{"compound": "tetragonal ScNb2Si", "space_group": "P4/mmm", "system": "fixed ScNb2Al cell", "method": "DFT-PBEsol", "DOS near E_F (about ±0.2 eV) [states/eV per atom]": 0.857, "free-carrier plasma energy averaged over all directions [eV]": 4.450, "ω_p (basal plane) [eV]": 4.790, "c-axis unscreened plasma energy [eV]": 3.675, "ρ × λ (directional average) [10⁻¹⁶ Ω m²]": 10.46, "resistivity–mean free path product in the basal plane [10⁻¹⁶ Ω m²]": 9.189}
{"compound": "rhombohedral Sb2S2Se", "space_group": "R-3m", "method": "PBEsol+D3(BJ)", "calculated bandgap [eV]": 0.45, "measured": "Sb2S2Se (alloy, Pnma): band gap = 1.42 eV (film, optical transmission)"}
{"compound": "tetragonal AlB2N2P", "space_group": "I-4m2", "method": "DFT-r2SCAN", "transverse acoustic velocity v_T in polycrystalline form [km s⁻¹]": 7.429, "θ_D from elastic constants [K]": 1157}
{"compound": "tetragonal GaAl2N3", "space_group": "I-4m2", "system": "pressurized to 6 GPa", "method": "PET-OMat-S (machine-learned potential)", "average κ_L at 300 K [W/m·K]": 125.6, "κ_L (⊥ c, 300 K) [W/m·K]": 147.8, "orientation-averaged phonon thermal conductivity at 300 K for isotopically pure material [W/m·K]": 132.4}